CrTiTe4 in C2/m was studied in r2SCAN+rVV10, where its volume per atom equals 26.9 Å³ per atom.
Hg2TeBr3 in P2_1/c was studied in r2SCAN+D4, where its volume per atom equals 31.5 Å³ per atom.
Sc3GaN in Pm-3m was studied in r2SCAN+rVV10, where its volume per atom equals 16.6 Å³ per atom.
AgCd2InS4 in Pmn2_1 was studied in HSE06, where its volume per atom equals 25.2 Å³ per atom.
ZrTi2Ge in P4_2/n (nonmagnetic calculation) was studied in r2SCAN, where its volume per atom equals 18.3 Å³ per atom.
TiZn3Ga3 in R-3m was studied in r2SCAN, where its volume per atom equals 16.5 Å³ per atom.
Zn2P2S6 in R-3 was studied in r2SCAN+rVV10, where its volume per atom equals 19.7 Å³ per atom.
ErCu4Ag in F-43m was studied in r2SCAN+rVV10, where its volume per atom equals 14.3 Å³ per atom.
Ga8RhTa7F48 in P1 was studied in r2SCAN, where its volume per atom equals 17.2 Å³ per atom.
Th3Si2S in Immm was studied in r2SCAN, where its volume per atom equals 26.4 Å³ per atom.
Ta5Os in C2/m was studied in r2SCAN, where its volume per atom equals 17.2 Å³ per atom.
Within r2SCAN, CuHg2GaSe4 in I-42m is found to have a volume per atom of 25.5 Å³ per atom.
Within r2SCAN+rVV10, TlAsO2 in Cc is found to have a volume per atom of 18.3 Å³ per atom.
Within r2SCAN+rVV10, IrGa15Si8Te8 in C2 is found to have a volume per atom of 25.2 Å³ per atom.
Ca2Ni3Ga5 in Ibam was studied in r2SCAN, where its volume per atom equals 16.6 Å³ per atom.
K3Ag2 in C2/c was studied in r2SCAN, where its volume per atom equals 38.0 Å³ per atom.
InAsO3 in Pnma was studied in r2SCAN, where its volume per atom equals 12.5 Å³ per atom.
BiSnO2Br in Cmcm was studied in r2SCAN+rVV10, where its volume per atom equals 19.2 Å³ per atom.
cubic ScB12 was studied in PBEsol, where its volume per atom equals 7.7 Å³ per atom. As measured, it has a volume of 7.80 Å³/atom (diffraction).
Within r2SCAN, TaVW in Imma is found to have a volume per atom of 16.1 Å³ per atom.
ScCuGe in P-62m was studied in r2SCAN+rVV10, where its volume per atom equals 15.9 Å³ per atom.
Mg(OH)F in Pnma was studied in r2SCAN, where its volume per atom equals 8.9 Å³ per atom. When Mg(OH)F (Pnma) is measured, the volume is 9.10 Å³/atom (diffraction).
Within r2SCAN, Mn4Fe3Ga2 in P-1 is found to have a volume per atom of 13.4 Å³ per atom.
Within r2SCAN, CaB2 in P6/mmm is found to have a volume per atom of 12.2 Å³ per atom.